First-principles data

We ran HSE06@PBE on Li5NCl2 (P2/m) and found that its computed bandgap is 3.10 eV.
When the (001) surface of rocksalt MgS (15.5 Å slab) is calculated with HSE06@PBE, the computed bandgap is 3.89 eV.
When Si3GeO8 (P-4m2) is calculated with DFT-PBE (remark: doubtful: the cell and its end members may not have kept one structure), the enthalpy of mixing ΔH_mix from the Fd-3m end members SiO2 and GeO2 is 6.838 meV atom⁻¹.
We ran revPBE on the (111) surface of ScMg3 (Pm-3m) (10.3 Å slab) (remark: doubtful: it includes the strain energy of another functional's geometry) and found that its surface energy σ is 0.81 J/m².
When the (001) surface of BaAg2SnSe4 (I222) (8.6 Å film) is calculated with DFT-PBE, the surface energy σ is 0.19 J/m².
We ran DFT (LDA) on the (11-20) surface of VHfN2 (P-6m2) (3.6 Å slab) (remark: doubtful: it includes the strain energy of another functional's geometry) and found that its surface energy σ is 2.03 J/m².
We ran DFT-PBE on chlorine incorporated on the sulfur sublattice (site 3 of 3) in SnHf2S6 (P-3m1) (substitution level 1/24) (remark: doubtful) and found that its M_tot per cell is 0.150 Bohr magnetons and its maximum local spin moment is 0.039 Bohr magnetons.
When VTiSi4 (F222) is calculated with PET-MAD-S 1.6 (machine-learned potential) (remark: without LO-TO splitting), the highest optical phonon frequency at Γ is 461 cm^-1.
We ran PBEsol+D3(BJ) on the (11-20) surface of Zn2AsBr (R3m) (6.1 Å slab) and found that its ionization potential is 5.22 eV.
We ran DFT-PBEsol on the (110) surface of CoFeB (Fmmm) (3.5 Å slab) and found that its mean distance to the closest neighbouring atom is 1.965 Å, its slab thickness between the outermost nuclei is 2.471 Å and its minimum nearest-neighbour distance is 1.833 Å.
We ran DFT-PBEsol on the (10-10) surface of NbZr2C2N (P-3m1) (8.4 Å slab) and found that its vacuum work function is 3.71 eV.
We ran DFT (LDA) on Pb2Rh3S2 (R-3m) and found that its DOS near E_F (about ±0.4 eV) is 0.514 states/eV per atom.
When Cd substituting for Al (site 1 of 3) in GaAl3N4 (Pm) (1 in 12) is calculated with hybrid DFT (HSE06), the computed largest gap near E_F is 3.269 eV, the computed HOMO-LUMO energy gap ΔE_HL is 0.917 eV, the M_tot per cell is 1 Bohr magnetons and the maximum local spin moment is 0.459 Bohr magnetons. Experiment gives GaAl3N4 (alloy, P63mc) a band gap of 5.2 eV (film, doped, 295 K, photoluminescence).
We ran DFT-PBEsol on a neutral Ta-on-Nb antisite in Ta2NbN3 (P-62c) (36-atom cell) and found that its DOS near E_F (about ±0.4 eV) is 0.114 states/eV per atom.
We ran LAK on cadmium incorporated on the sodium sublattice in YNaS2 (R-3m) (25% Cd-doped) (remark: doubtful: the moment doesn't fit the electron count, so bands are partly filled on this k-mesh) and found that its M_tot per cell is 0.544 Bohr magnetons and its maximum local spin moment is 0.168 Bohr magnetons.
When 3R-MoS2 (R3m) is calculated with PBE+D3(BJ), the unit cell dimension a is 3.152 Å, the c-axis lattice parameter is 17.96 Å, the mass per unit volume is 5.161 g/cc, the mean distance to the closest neighbouring atom is 2.399 Å and the mean layer spacing is 5.987 Å. In the lab, it shows a = 3.16, c = 18.45 Å (rhombohedral) and a density of 5.0098 g/cm³ (3R, single crystal).